Computed values

Mo2TeSe3 (space group P3m1, no. 156), start: r²SCAN; G₀W₀@r2SCAN; smallest direct energy gap from single-shot GW with r²SCAN orbitals and eigenvalues: 1.26 eV; r2SCAN-based G0W0 direct–fundamental gap difference: 0.22 eV; vs experiment: Mo2TeSe3 (alloy, P63/mmc): optical gap 1.42 eV (1 layer, photoluminescence peak)
sphalerite zinc(II) selenide, start: r²SCAN; G₀W₀@r2SCAN; smallest direct energy gap from single-shot GW with r²SCAN orbitals and eigenvalues: 2.81 eV; r2SCAN-based G0W0 direct–fundamental gap difference: 0.00 eV; vs experiment: band gap 2.7 eV (zincblende, 298 K)
rutile GeO2 (space group P42/mnm), start: r²SCAN; G₀W₀@r2SCAN; smallest direct energy gap from single-shot GW with r²SCAN orbitals and eigenvalues: 4.40 eV; r2SCAN-based G0W0 direct–fundamental gap difference: 0.00 eV; vs experiment: band gap 4.68 eV (rutile)
PrAsO3 (space group P21/c, no. 14), start: r²SCAN; G₀W₀@r2SCAN (remark: 4f levels left out); smallest direct energy gap from single-shot GW with r²SCAN orbitals and eigenvalues: 5.78 eV; r2SCAN-based G0W0 direct–fundamental gap difference: 0.06 eV